Simulation summary

At the r2SCAN level, orthorhombic PtNa₂P₂ (space group #63) shows a N(E) within ~0.2 eV of EF of 0.066 states/eV per atom.

At the HSE06 level, hexagonal H₄NF (space group #186) shows a calculated Eg of 7.85 eV.

At the r2SCAN level, Co4CuAgAl2 (space group Cmmm) (+3% biaxial strain in the (001) plane) shows a magnetization M of 0.78 μ_B/atom.

At the PBEsol level, tetragonal BiGa₂Rh₄Nb₄Sb (space group #82) (at the lattice parameters of Nb₄Co₄Ga₂BiSb) (remark: without LO-TO splitting) shows a maximum zone-center phonon frequency (no LO-TO splitting) of 319 1/cm.

According to EAM (force field), Pd5Ag2Cu (space group I4/mmm) has an elastic stiffness constant C44 of 64.19 GPa, a Poisson's ratio (Voigt–Reuss–Hill average) of 0.379, a polycrystalline longitudinal sound velocity of 4.465 km/s, a polycrystalline transverse sound velocity of 1.974 km/s and a Debye temperature ΘD from the average sound velocity of 269.4 K.

According to HSE03+SOC, scheelite-type WBaO₄ (space group #88) (4.5 GPa) has a calculated smallest direct gap of 6.085 eV.

At the PBEsol level, tetragonal SiS2 (space group I-42d) shows a volume per atom of 21.7 Å^3/atom. When it is measured, the volume is 21.34 Å³/atom (diffraction).

According to PBEsol, tetragonal Pd₂ZrSr (space group #123) has a N(E) within ~0.2 eV of EF of 0.629 states/eV per atom, an avg. Fermi velocity vF of 4.154 10⁵ m/s, a VRH shear modulus G of 31.84 GPa, a polycrystalline Young's modulus (Hill) of 84.41 GPa, an elastic stiffness constant C11 of 129.8 GPa and an elastic stiffness constant C12 of 70.37 GPa.

According to PBEsol, rhombohedral In₂LaKI₆ (space group #146) has an elastic stiffness constant C13 of 9.11 GPa, an elastic stiffness constant C33 of 10.81 GPa, an elastic stiffness constant C44 of 3.74 GPa, a Poisson's ratio (Voigt–Reuss–Hill average) of 0.404, a polycrystalline longitudinal sound velocity of 1.836 km/s and a polycrystalline transverse sound velocity of 0.736 km/s.

At the PET-OMat-S (machine-learned potential) level, CaPd3Ge (space group P4mm) shows an elastic stiffness constant C44 of 31.49 GPa, a Poisson's ratio (Voigt–Reuss–Hill average) of 0.344, a polycrystalline longitudinal sound velocity of 4.256 km/s, a polycrystalline transverse sound velocity of 2.078 km/s and a Debye temperature ΘD from the average sound velocity of 259.9 K.

At the HSE06 level, monoclinic Cd₄S₃Te (space group #8) (-1.5% [100] uniaxial strain) (remark: without LO-TO splitting) shows a maximum zone-center phonon frequency (no LO-TO splitting) of 280 1/cm.

According to PBEsol, monoclinic Nb₂Ta₂Ti (space group #12) has a volume per atom of 17.4 Å^3/atom.

At the r2SCAN level, orthorhombic Hg₂ZnAu₆Pt₃ (space group #35) (-2% (100) biaxial strain) (remark: doubtful) shows a strain energy per atom of 4.771 meV per atom.

According to SevenNet-l3i5 (machine-learned potential), tetragonal Ir₂Ti₂Ca (space group #139) (7.5 GPa) has a volume per atom of 18.7 Å^3/atom.

At the HSE06 level, trigonal Co₉Ti₂Ta (space group #164) shows a N(E) within ~0.4 eV of EF of 0.357 states/eV per atom and a max. Γ phonon freq. (computed cell) of 321.9 1/cm.

According to HSE06, monoclinic Cd₂ZnMgS₂Se₂ (space group #6) has a formation energy per atom of -0.96 eV atom⁻¹.